Computed values

Formula  Symmetry  System  Theory  Remark  Result  measured
triclinic VTaCuO$_{6}$  P1  -  r2SCAN meta-GGA  not the ground state  maximum spin magnetic moment on a single atom 0.661 μB  -
orthorhombic Sn$_{2}$Mn$_{3}$  Pnma  -2.25% (001) biaxial strain, out-of-plane dimension fixed  HSE12  -  calculated VBM–CBM gap 0.0 eV  -
triclinic C$_{16}$H$_{11}$ClO  P1  under uniaxial strain of +1.5% in the [010] direction  r2SCAN+D3(BJ)  -  average volume per atom 10 Å³ per atom  unstrained C16H11ClO (P1): volume 10.22 Å³/atom (100 K, diffraction)
rhombohedral ReMo$_{4}$S$_{6}$Te$_{4}$  R3m  -  rev-vdW-DF2  -  formation energy from the elements -0.6 eV/atom  -
trigonal TaZrS$_{2}$Te$_{2}$  P3m1  under uniaxial strain of -3.6% in the [1-100] direction  SOGGA  -  density of states within about 0.2 eV of the Fermi energy 0.579 states/eV per atom  -
triclinic C$_{6}$H$_{12}$N$_{2}$Te$_{4}$  P-1  -  rVV10  -  lowest zone-center optical phonon frequency (negative if imaginary) 44.02 cm^-1; photon energy at which the absorption coefficient reaches 10 μm⁻¹ 1.366 eV; R at 589 nm 31.08 %; index of refraction n for 589 nm light 2.680; extinction coefficient at 589 nm 1.419; index of refraction n for 193 nm light 1.529  -
tetragonal Zr$_{3}$SnPb$_{2}$O$_{9}$  P4/mmm  -  r2SCAN meta-GGA  -  harmonic average of the effective mass of holes over crystal directions 0.506 m₀  -
Ag5Al2  I4/mmm  -  r2SCAN+SOC  -  formation energy from the elements 0.0 eV/atom  -
B2 SrS  -  at p = 4.5 GPa  SOGGA11-X  -  calculated direct band gap 4.593 eV  SrS (NaCl type, Fm-3m) at ambient pressure: smallest direct gap 4.83 eV (single crystal, 2 K, direct gap at X point)
SrIn2O4  I4/mmm  -  SCAN  -  electron effective mass m* 0.26 m₀  -
orthorhombic Pb$_{3}$HgSe$_{2}$Te$_{2}$  Cmmm  under biaxial strain of +2.4% in the (010) plane  GFN1-xTB (tight binding)  -  average volume per atom 29 Å³ per atom  -
cubic GaFe  Pm-3m  -  DFT (PBEsol)  -  calculated VBM–CBM gap 0.0 eV  -
Sr2ZnPAs  Cmc21  at 4 GPa  DFT (PBEsol)  -  electron effective mass m* 0.30 m₀  -
orthorhombic CH$_{4}$N$_{2}$Se  Pnma  using the CH$_{4}$N$_{2}$S cell parameters  r2SCAN+D3(BJ)  doubtful  harmonic average of the effective mass of holes over crystal directions 0.931 m₀  -
IrPd7  Fm-3m  -  HSE06 hybrid DFT  -  calculated VBM–CBM gap 0.0 eV  -
orthorhombic CIF$_{3}$  Cmc2$_{1}$  -  DFT-LDA  doubtful: it includes the strain energy of another functional's geometry  formation energy from the elements -1.4 eV/atom  -
tetragonal CrRuLaSi$_{2}$  I-4m2  -  r2SCAN meta-GGA  -  density 6.420 g/cc; mean nearest-neighbor separation 2.587 Å; lattice constant a 4.165 Å; c 10.38 Å; average of the 4 shortest interatomic distances from the Cr site 2.423 Å  -
tetragonal AlTlPo$_{2}$  I4/mcm  under biaxial strain of +4.5% in the (001) plane  r2SCAN meta-GGA  -  photon energy at which the absorption coefficient reaches 10 μm⁻¹ 1.738 eV; R at 589 nm 37.56 %; index of refraction n for 589 nm light 4.026; extinction coefficient at 589 nm 0.727; index of refraction n for 193 nm light 1.179; extinction coefficient at 193 nm 2.168  -
orthorhombic Pt$_{2}$MoW  Cmmm  -  SevenNet-l3i5 (machine-learned potential)  without LO-TO splitting  top zone-centre optical mode 215 cm^-1  -
BaBi2S6  P-31m  -  HSE06 hybrid DFT  -  calculated direct band gap 0.974 eV  -
tetragonal Ga$_{2}$NbTiAs$_{2}$  P4mm  -  PET-OMAD-S (machine-learned potential)  -  lowest zone-center optical phonon frequency (negative if imaginary) 83.65 cm^-1  -
CoSnF6  I4/m  spins alternating (001) planes  vdW-DF-cx  -  maximum spin magnetic moment on a single atom 2.619 μB  -
CoAg3Al3  R3m  -  EAM (force field)  without LO-TO splitting  top zone-centre optical mode 278 cm^-1  -
defect chalcopyrite Ga$_{2}$CoS$_{4}$  -  up-up-down spin configuration  PBEsol+U  -  maximum spin magnetic moment on a single atom 2.328 μB; energy relative to the state initialized with parallel spins -3.223 meV per Co atom  -
rhombohedral V$_{3}$HfC$_{3}$Si  R3m  using the HfTa$_{3}$C$_{3}$Si cell parameters  HSE06 hybrid DFT  -  calculated VBM–CBM gap 0.0 eV  -
thortveitite-type In$_{2}$Si$_{2}$O$_{7}$  -  under uniaxial strain of +0.8% in the [001] direction  BEEF-vdW  -  calculated direct band gap 3.119 eV  -
karelianite (V$_{2}$O$_{3}$)  -  +1.12% shear deformation between [0001] and [11-20]  DFT (PBEsol)  doubtful  energy relative to the unstrained structure 0.616 meV atom⁻¹; shear stress 1.853 GPa  -
trigonal BiMgRbCl$_{6}$  P312  at p = 1.5 GPa  r2SCAN0  -  calculated direct band gap 6.044 eV; median of the energy distribution of optical transitions 11.14 eV  -
tetragonal Al$_{5}$Co$_{4}$Mn  P4/mmm  -  DFT (PBEsol)  -  lattice constant a 2.820 Å; c 14.46 Å; density 6.150 g/cc; mean nearest-neighbor separation 2.453 Å  -
monoclinic Sn$_{3}$Rh$_{7}$  C2/m  -  r2SCAN meta-GGA  -  density of states within about 0.2 eV of the Fermi energy 0.592 states/eV per atom  -
triclinic C$_{4}$N$_{5}$S$_{3}$  P-1  under uniaxial strain of +1% in the [010] direction  HSE06+D3(BJ)  -  density of states within about 0.4 eV of the Fermi energy 0.151 states/eV per atom  -
orthorhombic MoTaCr$_{2}$C$_{4}$  Pmm2  Pmm2 ordered phase, 67% dissimilar pairs  r2SCAN meta-GGA  -  density of states within about 0.4 eV of the Fermi energy 0.425 states/eV per atom; energy measured from that of the Pmm2 ordering with an unlike-pair fraction of 44% -30.70 meV atom⁻¹  -